Task: estimate the r2SCAN result for SnGeTe2 (P4/mmm) (+3% biaxial strain in the (001) plane).
Answer: ΔE vs. the undeformed cell 20.56 meV per atom and average of the two in-plane principal stresses (tension taken as positive) 3.507 GPa

Task: estimate the PBEsol result for MgAg2 (Fd-3m).
Answer: volume per atom 19 Å³ per atom

Q: What does GFN1-xTB (tight binding) give for tetragonal SnSi₂ (I4̄m2) (-2.25% (001) biaxial strain)?
A: The ΔE vs. the undeformed cell is 7.654 meV per atom and the average of the two in-plane principal stresses (tension taken as positive) is -2.208 GPa.

Q: What does PBE give for orthorhombic ordered Zr₀.₂₅Ti₀.₇₅Si (Pmmm) (remark: doubtful: it includes the strain energy of another functional's geometry)?
A: The formation energy per atom is -0.5 eV atom⁻¹.

Task: estimate the LDA result for cubic CeSb (cerium monoantimonide) (Fm3̄m) (+1% (001) biaxial strain).
Answer: magnetization M 0.6 μB per atom
In the lab, unstrained CeSb (field-aligned paramagnetic phase above the 1/3 plateau, Fm-3m) shows a saturation moment per atom of 1 μB (single crystal, SQUID magnetometry).

Q: What does PET-OMat-S (machine-learned potential) give for hexagonal TaVC₂ (P6̄m2)?
A: The Hill shear modulus is 75.89 GPa, the E_VRH is 205.3 GPa, the c11 is 313.5 GPa, the c12 is 265.6 GPa, the c13 is 87.64 GPa and the c33 is 583.0 GPa.

Q: What does PBEsol give for Cu2O (Pn-3m) (+1.2% biaxial strain in the (001) plane)?
A: The calculated bandgap energy is 0.5 eV.
Measurements on unstrained Cu2O (Pn-3m) find a band gap of 2.1 eV (direct).

Q: What does LDA give for LuInScAlO6 (R3) (remark: doubtful: it includes the strain energy of another functional's geometry)?
A: The formation energy per atom is -3.2 eV atom⁻¹.